Computed values

crystal; space group; case; functional; result; experiment
Ba2OPo; #129; -; DFT-LDA; lowest optical-branch frequency at the BZ center (negative for an imaginary mode) 30.91 cm⁻¹; -
trigonal Se; P3121; -0.8% biaxial strain in the (11-20) plane; HSE06+D3(BJ); calculated band gap Eg 1.68 eV; unstrained Se (grey (trigonal), P3121): band gap = 1.8 eV
Ti4CN2; #139; -; HSE06 hybrid DFT; average DOS within approximately ±0.2 eV of the Fermi level 0.427 states/eV per atom; -
KAg3Se2; #164; -; r²SCAN50; calculated band gap Eg 4.64 eV; KAg3Se2 (C2/m): optical gap = 1.0 eV (roughly, an indirect gap, at an unstated temperature, by UV–vis spectroscopy)
ScInO3; #62; -; DFT (PBEsol); electron effective mass m* 0.42 mₑ; -
PbCrF6; #148; -; DFT (PBEsol); "average DOS within approximately ±0.2 eV of the Fermi level 0.866 states/eV per atom; spin polarisation in the vicinity of the Fermi level 100 %; modulus of rigidity (Hill average) 10.20 GPa; modulus of elasticity (Hill average) 22.97 GPa; elastic constant C11 21.17 GPa; elastic constant C12 -3.53 GPa"; -
Ca2CuO3; #71; (100)-plane biaxial strain: +1%; r2SCAN meta-GGA; V/N 12.6 Å^3/atom; unstrained Ca2CuO3 (Immm): volume = 12.56 Å³/atom (diffraction)
AgCoP; #129; -; PET-OMat-S (machine-learned potential); bulk elastic modulus 114 GPa; -
Au2ZnGeTe4; #82; -; PET-OMat-S (machine-learned potential); V/N 31.0 Å^3/atom; -
CsRb2KH4; #65; -; r2SCAN meta-GGA; lowest optical-branch frequency at the BZ center (negative for an imaginary mode) 40.91 cm⁻¹; -
PtTe5; #65; under an applied pressure of 1.5 GPa; rVV10; V/N 29.9 Å^3/atom; -
Sr3V2O8; R-3m; -; PET-MAD-S 1.6 (machine-learned potential); V/N 14.0 Å^3/atom; volume = 14.10 Å³/atom (diffraction)